Simulation summary

compound & symmetry & system & measured & method & remark & result \\
\hline
GaAl3N4 & P-43m & Pb substituting for Al, 1 in 12 & - & PBEsol+D3 & - & net spin moment of the cell 0.926 μB; largest spin moment on one atom 0.125 μB \\
TaGe$_{2}$Sb & R3m & - & - & PET-OMat-S (machine-learned potential) & doubtful: it relaxed to a cell whose proportions differ from the given one's by over 8% & formation energy 0.20 eV/atom \\
Y$_{2}$O$_{3}$ & R$\bar{3}$c & - & Y2O3 (Ia-3): Poisson's ratio = 0.3 (polycrystal, 99.99% dense, ultrasonic pulse-echo), longitudinal speed of sound = 6.876 km/s (polycrystal, 99.99% dense, ultrasonic pulse-echo), Debye temperature = 451 K; Y2O3 (cubic, Ia-3): transverse speed of sound = 3.609 km/s (polycrystal, 298 K, resonance) & MACE-MPA-0+D3(BJ) (machine-learned potential) & - & elastic constant C44 62.74 GPa; Poisson's ratio (Hill average) 0.311; longitudinal speed of sound in a polycrystal 6.522 km/s; transverse speed of sound in a polycrystal 3.418 km/s; elastic Debye temperature 465.0 K \\
K$_{2}$NbBiO$_{6}$ & Fm$\bar{3}$m & Mo$_{Nb}$, 1 in 4 & - & GGA-PBE & - & substitution energy 1.77 eV \\
NbS$_{2}$I$_{2}$ & - & Te$_{I}$ in a sheet, 25% Te & - & r²SCAN & - & net spin moment of the cell 1 μB; largest spin moment on one atom 0.398 μB \\
ordered TiSnS$_{2.5}$Te$_{1.5}$ & Pm & Cl$_{S}$ (site 4 of 5), 20% Cl & - & LDA+SOC & - & density of states within about 0.4 eV of the Fermi level 0.371 states/eV per atom \\
orthorhombic SiP$_{2}$ & Pbam & two-dimensional (2D) nanosheet, 1 layer & - & PET-MAD-S 1.6+D3(BJ) (machine-learned potential) & - & cleavage energy 0.33 J/m2 \\
AgAlO2 & Pna21 & (010) surface, 3.4 Å film & - & GGA-PBEsol & - & surface energy 1.30 J/m2 \\
ordered Cd$_{0.5}$Hg$_{0.5}$S$_{0.5}$Se$_{0.5}$ & R3m & - & - & HSE03 & - & calculated band gap 0.56 eV \\
(110)-oriented Ta$_{2}$N surface & I4$_{1}$/amd & 4.6 Å film & - & GGA-PBEsol & - & surface energy 3.23 J/m2 \\
Cr$_{2}$Se$_{2}$Te & R3m & two-dimensional (2D) nanosheet, 1 layer & - & rev-vdW-DF2 & - & largest spin moment on one atom 2.993 μB \\
ordered In$_{0.5}$Ga$_{0.5}$S & P6$_{3}$mc & two-dimensional (2D) nanosheet, 2 layers & - & RPBE+D3 & doubtful & ionization potential 6.28 eV \\